Calculated properties

Formula & Space group & Case & Functional & Remark & Result & experiment \\
\hline
CdCu$_2$I$_4$ & I$\bar{4}$2m & - & MS0 & - & orientationally averaged effective hole mass (harmonic average) 0.658 m_0 & - \\
stannite-type Cu$_2$ZnGeTe$_4$ & - & +1% biaxial (110) strain at constant perpendicular cell length & r²SCAN & - & mean nearest-neighbor separation 2.596 Å; shortest bond length from Te to its first coordination sphere 2.569 Å; longest Te–neighbour distance in the first coordination sphere 2.689 Å & - \\
cubic rubidium trichloromanganate & - & - & DFT-LDA & doubtful: it includes the strain energy of another functional's geometry & E$_{form}$ -1.50 eV per atom & RbMnCl3 (hexagonal, hexagonal BaTiO3 type, P63/mmc): formation enthalpy -224.7 kcal/mol (298 K, solution calorimetry) \\
strontium monoxide & P6$_3$/mmc & +2% biaxial (11$\bar{2}$0) strain at constant perpendicular cell length & GGA-PBEsol & - & orientationally averaged effective hole mass (harmonic average) 0.759 m_0; median optical transition energy 7.888 eV; elastic strain energy 8.571 meV per atom; average in-plane normal stress (+ tensile, − compressive) 4.171 GPa & - \\
TiNbSb & I4mm & - & GGA-PBEsol & - & lowest zone-center optical phonon frequency (negative if imaginary) 173.3 cm-1 & - \\
Sc2CI2 & R-3m & started as R-3m & DFT-LDA & - & V/N 21.8 A^3/atom & - \\
CuHg$_2$AlTe$_4$ & Pmn2$_1$ & uniaxial strain ∥ [100]: -2% & GW (G0W0@HSE06) & - & strong-absorption onset (α = 10 μm⁻¹) 2.214 eV; reflectivity R(λ = 589 nm) 32.40 %; refractive index at a wavelength of 589 nm 3.606; extinction coefficient at 589 nm 0.347; refractive index at a wavelength of 193 nm 1.789; extinction coefficient at 193 nm 2.301 & - \\
cobalt monoboride & Pnma & - & DFT-LDA & - & V/N 7.4 A^3/atom & volume 7.86 Å³/atom (diffraction) \\
Na$_2$TlNbO$_4$ & I$\bar{4}$2m & biaxially strained by +1% in the (110) plane & DFT-LDA & - & m$_e$* 0.62 m_0 & - \\
ScSiSe3 & R-3 & +4.5% biaxial strain in the (0001) plane & r2SCAN+D3(BJ) & - & V/N 25.7 A^3/atom & - \\
YPd$_5$Al$_4$ & P4/mmm & uniaxial strain ∥ [100]: -1.5% & vdW-DF2 & - & mean density of states in a window of roughly ±0.2 eV centred on E$_F$ 0.400 states/eV per atom & - \\
C$_9$H$_9$ClN$_2$O$_2$ & P$\bar{1}$ & biaxially strained by +1.6% in the (001) plane & HSE06+D3(BJ) & - & V/N 10.1 A^3/atom & unstrained C9H9ClN2O2 (P-1): volume 10.20 Å³/atom (298 K, diffraction) \\